Computed values

Compound & Symmetry & Case & measured & Functional & Remark & Volume [Å³/atom] \\
\hline
Sn2Se & P6_3/mmc & - & - & HISS & doubtful: it relaxed to a cell whose proportions differ from the given one's by over 8% & 26.1 \\
La2TmO4I & P4/mmm & - & - & HSE & - & 19.8 \\
Cr2La2O3Se2 & I4/mmm & - & - & r²SCAN & not the ground state & 17.6 \\
orthorhombic tridymite (SiO2) & C2221 & - & volume 15.08 Å³/atom (diffraction) & Tersoff (force field) & - & 15.7 \\
chalcopyrite zinc silicon phosphide & I-42d & +1.6% uniaxial strain along [100] & - & HSE & - & 19.2 \\
Sn4Cu & Ccce & - & - & GGA-PBEsol & - & 23.3 \\
InLi2BS4 & I-4 & - & - & HSE & - & 18.7 \\
Al3Pt4Ti & I4/mmm & - & - & HSE & - & 14.7 \\